Crystal	Symmetry	System	Functional	Remark	Result	experiment
C49 zirconium disilicide	-	-	r2SCAN+D3	-	mean atomic volume 16.5 Å³/atom	volume 16.79 Å³/atom (diffraction)
zinc blende ZnSe	#216	-	r2SCANh	-	lattice constant a 5.666 Å	a = 5.67 Å (298 K)
W5Si3-type Cr5Si3	-	-	r2SCAN+D4	in its own antiferromagnetic order	net magnetization 0.00 μB/atom	-
cubic triiron aluminide	#225	-	HSE06+D3	-	mean atomic volume 12.2 Å³/atom	-
monoclinic zirconium dioxide	#14	-	B3LYP	-	formation energy per atom -3.77 eV per atom	formation enthalpy -261.5 kcal/mol (monoclinic, 298 K)
monoclinic europium(III) tungstate	#15	-	LDA	-	lattice constant a 7.539 Å; unit-cell parameter b 10.991 Å; cell parameter along the c axis 11.262 Å; lattice parameter β 105.97 deg	-
orthorhombic GeS	Pnma	-	PBE+D3	D3 may have made this false	mean atomic volume 21.4 Å³/atom	volume 20.54 Å³/atom (diffraction)
orthorhombic barium magnesium fluoride	#36	-	B3LYP	-	formation energy per atom -4.04 eV per atom	-
tetragonal iron trigallide	#136	-	HSE06+D3	-	mean atomic volume 14.9 Å³/atom	volume 16.07 Å³/atom (diffraction)
α-scandium	-	-	SCAN	-	longitudinal elastic wave velocity 5.83 km/s; transverse elastic wave velocity 3.36 km/s; Debye temperature (ΘD) 379 K	longitudinal speed of sound 5.57 km/s, transverse speed of sound 3.07 km/s (polycrystal, transducer transit time), Debye temperature 360 K (calorimetric, low-temperature limit)
orthorhombic barium carbonate	#62	-	r2SCAN+rVV10	-	calculated Eg^dir 4.93 eV	-
1T-zirconium diselenide	-	-	PBEsol	-	lattice constant a 3.733 Å; cell parameter along the c axis 6.136 Å	a = 3.77, c = 6.138 Å (octahedral, metal-rich sample)
half-Heusler titanium nickel tin	#216	-	r2SCAN+D4	-	formation energy per atom -0.59 eV per atom	-
monoclinic tungsten(VI) oxide	#14	-	HSEsol	-	formation energy per atom -2.17 eV per atom	formation enthalpy -842.7 kJ/mol (monoclinic, 298 K)
monoclinic K3GdF6	#14	-	r2SCAN+D3	-	local spin moment on Gd 6.83 μB	-
rock-salt LaTe	Fm-3m	-	rVV10	-	C33 139 GPa; C44 7.9 GPa; C66 7.9 GPa	-
zinc aluminate spinel	-	-	revPBE	the highest polar mode's	TO phonon frequency at Γ 610 cm^-1	-
dimorphite (tetraarsenic trisulfide)	-	-	RPBE	it relaxed far from the starting structure; from a calculation that gave no moduli	C11 0.8 GPa; C12 0.4 GPa; C13 0.5 GPa; C33 0.7 GPa; C44 0.3 GPa; C66 0.2 GPa	-
hexagonal rhenium diboride	-	-	BLYP	-	C33 933 GPa; C44 224 GPa; C66 231 GPa	C33 1023 GPa (hexagonal ReB2 type, 295 K, resonant ultrasound spectroscopy), C44 269 GPa (hexagonal ReB2 type, 295 K, resonant ultrasound spectroscopy), C66 241 GPa (hexagonal ReB2 type, 295 K, resonant ultrasound spectroscopy)
hexagonal holmium diboride	#191	-	r2SCAN0	-	mean atomic volume 11.8 Å³/atom	volume 11.85 Å³/atom (diffraction)
Pd	Fm-3m	-	PBEsol	-	net magnetization 0.00 μB/atom	-
MnP-type chromium arsenide	-	-	optB88-vdW	-	formation energy per atom -0.20 eV per atom	-
NaCl-type thulium arsenide	-	-	HSE06+D3	-	mean atomic volume 22.3 Å³/atom	volume 23.28 Å³/atom (diffraction)
double perovskite barium nickel tungstate	-	-	r2SCAN+rVV10, corrected for spin-orbit coupling	-	calculated bandgap 2.97 eV	band gap 3.2 eV (powder, UV-visible diffuse reflectance)
titanite-type CaSi2O5	C2/c	-	HSE06, Reuss's bound, as under hydrostatic pressure	-	bulk elastic modulus 172 GPa	bulk modulus 178.2 GPa (single crystal, single-crystal X-ray diffraction to 5.9 GPa)
Mn3O4	I41/amd	-	PBE+D3	D3 may have made this false; in its own antiferromagnetic order	net magnetization 0.00 μB/atom	saturation moment per atom 0.264 μB (body-centred tetragonal, 0 K)
K2AgVS4	Fddd	on the r2SCAN+rVV10 structure	G₀W₀@r2SCAN	-	calculated bandgap 2.68 eV	-
3C-SiC	F-43m	on the r2SCAN structure	RPA	-	bulk elastic modulus 224 GPa	bulk modulus 237 GPa (3C zinc blende, powder XRD in diamond anvil cell)
O'3-sodium nickel oxide	#12	-	vdW-DF3-opt2	-	bulk elastic modulus 121 GPa	bulk modulus 119.6 GPa (monoclinic Jahn-Teller distorted layered, 290 K, high-pressure neutron powder diffraction)
orthorhombic heptachromium tricarbide	-	-	HSE06+D3	-	local spin moment on Cr 2.76 μB	-
chalcopyrite magnesium silicon phosphide	-	on the r2SCAN structure	B3LYP	-	calculated bandgap 2.64 eV	band gap 2.34 eV (chalcopyrite, UV-vis-NIR transmittance)
wurtzite magnesium telluride	#186	-	r2SCAN+D4	-	mean atomic volume 33.5 Å³/atom	volume 33.00 Å³/atom (diffraction)